A free-standing 2D crystal of InSbSeTe2 (+6% biaxial strain in its plane) was studied in PBE, where its softest optical mode frequency at q = 0 (negative if unstable) equals -36.21 cm-1.
AlNbO4 (Pnc2) was studied in PBEsol, where its softest optical mode frequency at q = 0 (negative if unstable) equals 144.4 cm-1.
L10 MnGa (#123) (at 6 GPa) was studied in LDA, where its softest optical mode frequency at q = 0 (negative if unstable) equals 212.9 cm-1.
Within SevenNet-0 (machine-learned potential), naquite (FeSi) (-0.8% uniaxial strain along [111]) is found to have a softest optical mode frequency at q = 0 (negative if unstable) of 111.7 cm-1.
WN (#186) was studied in PET-MAD-S 1.6 (machine-learned potential), where its softest optical mode frequency at q = 0 (negative if unstable) equals 85.64 cm-1.
Within Stillinger-Weber (force field), Hg2SSe (#156) is found to have a softest optical mode frequency at q = 0 (negative if unstable) of 33.91 cm-1.
In3Ga2ScN6 (#156) was studied in PET-OMAD-S (machine-learned potential), where its softest optical mode frequency at q = 0 (negative if unstable) equals 46.63 cm-1.
Within GFN1-xTB (tight binding), Al4P3As (#8) is found to have a softest optical mode frequency at q = 0 (negative if unstable) of 72.85 cm-1.
Cu2NBr (#115) was studied in SevenNet-l3i5 (machine-learned potential), where its softest optical mode frequency at q = 0 (negative if unstable) equals 62.96 cm-1.
Within Tersoff (force field), GeSi3 (#160) (-2.4% biaxial strain in the (0001) plane) is found to have a softest optical mode frequency at q = 0 (negative if unstable) of 149.9 cm-1.
Within CHGNet 0.3.0+D3(BJ) (machine-learned potential), hexagonal K3Bi (#194) (on the lattice of K3Sb) is found to have a softest optical mode frequency at q = 0 (negative if unstable) of 27.73 cm-1.
Within MEAM (force field), AlN (Fm-3m) (+2% uniaxial strain along [111]) is found to have a softest optical mode frequency at q = 0 (negative if unstable) of 403.9 cm-1.
Ti2N2O (#44) (on the lattice of Ge2N2O) was studied in PBEsol, where its softest optical mode frequency at q = 0 (negative if unstable) equals 152.2 cm-1, its average electronic part of the relative permittivity equals 6.569 and its directionally averaged long-wavelength refractive index equals 2.563.
Within PBEsol, ZrGeO4 (#65) is found to have a softest optical mode frequency at q = 0 (negative if unstable) of 122.7 cm-1 and an average electronic part of the relative permittivity of 4.934.
Within PBEsol, 4H-SiC (P63mc) (-2.4% biaxial strain in the (0001) plane) is found to have a softest optical mode frequency at q = 0 (negative if unstable) of 187.4 cm-1, an average electronic part of the relative permittivity of 7.140 and a directionally averaged long-wavelength refractive index of 2.672. In experiments on unstrained SiC (4H, P63mc), the electronic permittivity is 6.78 (along c) and the refractive index is 2.712.
CoPtPdNi (#6) was studied in EAM (force field), where its softest optical mode frequency at q = 0 (negative if unstable) equals 76.05 cm-1.
Within PBEsol, Sn3GeO8 (#3) is found to have a softest optical mode frequency at q = 0 (negative if unstable) of 142.7 cm-1.
Within PBEsol, B1 AgCl (+3% shear strain between [001] and [110]) is found to have a softest optical mode frequency at q = 0 (negative if unstable) of 112.0 cm-1, an average electronic part of the relative permittivity of 5.474 and a directionally averaged long-wavelength refractive index of 2.340. Measurements on unstrained AgCl (Fm-3m) find an electronic permittivity of 3.97 and a refractive index of 2.071 (at 589.3 nm).
Within LDA, Cs2HgF4 (I4/mmm) (-3% biaxial strain in the (001) plane) is found to have a softest optical mode frequency at q = 0 (negative if unstable) of 47.53 cm-1 and an average electronic part of the relative permittivity of 2.965.
Ca2TiSnO6 (P4/mmm) (on the lattice of Pb2TiSnO6) was studied in PBE, where its softest optical mode frequency at q = 0 (negative if unstable) equals -222.5 cm-1.
Within PET-OMAD-S (machine-learned potential), Si (#206) (-1% biaxial strain in the (001) plane) is found to have a softest optical mode frequency at q = 0 (negative if unstable) of 43.19 cm-1.
Within PET-OMat-S (machine-learned potential), Na2MoCl3Br3 (#160) is found to have a softest optical mode frequency at q = 0 (negative if unstable) of -52.73 cm-1.
cubic BaSnO3 (Pm-3m) (+0.75% uniaxial strain along [110]) was studied in PBEsol, where its softest optical mode frequency at q = 0 (negative if unstable) equals 121.5 cm-1.
Within rigid-ion Morse (force field), SrSnO3 (Pm-3m) (on the lattice of SrTiO3) is found to have a softest optical mode frequency at q = 0 (negative if unstable) of 151.3 cm-1.